Simulation summary

Within PBE, ordered Si$_{0.5}$Ge$_{0.25}$Sn$_{0.25}$ (P3m1, #156) (remark: without LO-TO splitting) is found to have a highest phonon wavenumber at q = 0 (without LO–TO splitting) of 434 cm⁻¹.
Within PBEsol, damiaoite (PtIn$_2$) (remark: without LO-TO splitting) is found to have a highest phonon wavenumber at q = 0 (without LO–TO splitting) of 139 cm⁻¹.
Within SCAN, 3C-SiC (F$\bar{4}$3m, #216) (remark: without LO-TO splitting) is found to have a highest phonon wavenumber at q = 0 (without LO–TO splitting) of 789 cm⁻¹. As measured, it has a highest zone-centre phonon of 797.5 cm⁻¹ (3C (zinc blende), 292 K, FTIR reflectance).
B2 TaRu (Pm$\bar{3}$m, #221) was studied in CHGNet 0.3.0 (machine-learned potential) (remark: without LO-TO splitting), where its highest phonon wavenumber at q = 0 (without LO–TO splitting) equals 40 cm⁻¹.
Within PBE, ordered Cd$_{0.5}$Zn$_{0.5}$Se (R3m, #160) (using the CdZnS$_2$ cell parameters) (remark: without LO-TO splitting) is found to have a highest phonon wavenumber at q = 0 (without LO–TO splitting) of 249 cm⁻¹.
ordered Ta$_{0.5}$Nb$_{0.5}$O$_2$ (Cmmm, #65) was studied in SevenNet-l3i5 (machine-learned potential) (remark: without LO-TO splitting), where its highest phonon wavenumber at q = 0 (without LO–TO splitting) equals 614 cm⁻¹.
ordered In$_{0.75}$Ga$_{0.25}$As$_{0.5}$Sb$_{0.5}$ (R3m, #160) was studied in PET-OMat-S (machine-learned potential) (remark: without LO-TO splitting), where its highest phonon wavenumber at q = 0 (without LO–TO splitting) equals 203 cm⁻¹.
Within MACE-MPA-0 (machine-learned potential), Ba$_3$CaSb$_2$O (P4/mmm, #123) (remark: without LO-TO splitting) is found to have a highest phonon wavenumber at q = 0 (without LO–TO splitting) of 364 cm⁻¹.
Al$_2$TaVO$_8$ (Cm, #8) was studied in PET-OMat-S (machine-learned potential) (remark: without LO-TO splitting), where its highest phonon wavenumber at q = 0 (without LO–TO splitting) equals 968 cm⁻¹.
Within PBEsol, CsCl-type GdCd (Pm-3m) (remark: without LO-TO splitting) is found to have a highest phonon wavenumber at q = 0 (without LO–TO splitting) of 112 cm⁻¹.
Within SevenNet-0 (machine-learned potential), ordered Ta$_{0.5}$Nb$_{0.5}$Co$_3$ (P4/mmm, #123) (remark: without LO-TO splitting) is found to have a highest phonon wavenumber at q = 0 (without LO–TO splitting) of 205 cm⁻¹.
Within PBEsol, PtNiSi$_2$ (Pmc2$_1$, #26) (5 GPa) (remark: without LO-TO splitting) is found to have a highest phonon wavenumber at q = 0 (without LO–TO splitting) of 422 cm⁻¹.